Formula & Space group & System & Functional & Remark & Result & expt. \\
\hline
double perovskite Ca₂TiSiO₆ & - & - & r2SCAN+D3(BJ) & - & volume 10.1 Å³ per atom & volume = 10.17 Å³/atom (diffraction) \\
CO2 & P42/mnm & at 4 GPa & DFT (PBEsol) & - & density 2.997 g/cm³; mean distance to the nearest neighbour 1.460 Å; shortest distance from C to another atom 1.460 Å & CO2 (dry ice, Pa-3) at ambient pressure: density = 1.563 g/cm³ \\
Cu4Mn4PAs3 & Amm2 & +2% biaxial strain in the (001) plane, other dimensions held & DFT (PBEsol) & not the ground state & calculated band gap 0.00 eV & - \\
Zr2GeSiS2 & P-4m2 & +1.6% biaxial strain in the (001) plane, other dimensions held & DFT (PBEsol) & - & calculated band gap 0.00 eV & - \\
Re₃MoO₁₂ & Cmmm & - & PET-OMat-S (machine-learned potential) & without LO-TO splitting & top optical phonon 881 cm⁻¹ & - \\
Li₂TaSbO₆ & R3̄ & - & r2SCAN meta-GGA & - & mean electron mass 0.65 electron masses & - \\
Ti₄PdPt₃Sn₄ & P4̄3m & on the lattice of Ti4PdPt3Ge4 & DFT (PBEsol) & without LO-TO splitting & top optical phonon 316 cm⁻¹ & - \\
FeBr₂ & - & two-dimensional (2D) nanosheet, +1% biaxial strain in its plane & HSE06 hybrid DFT & - & net moment 1.33 μB per atom & - \\
AlIn₂N₃ & P3̄m1 & - & PET-OMAD-S (machine-learned potential) & - & elastic constant C44 108.5 GPa; Poisson's ratio (Hill average) 0.247; longitudinal speed of sound in a polycrystal 6.779 km/s; transverse speed of sound in a polycrystal 3.930 km/s; elastic Debye temperature 581.7 K & - \\
GeSi₃ & P2/m & +1% uniaxial strain along [100] & PET-OMAD-S (machine-learned potential) & - & volume 20.7 Å³ per atom & - \\
MoRu₂Ni₂Al₄ & P3m1 & - & r2SCAN meta-GGA & - & volume 15.5 Å³ per atom & - \\
Mo₃VS₇Se & Cm & - & r2SCAN meta-GGA & doubtful & density of states within about 0.4 eV of the Fermi level 0.242 states/eV per atom & - \\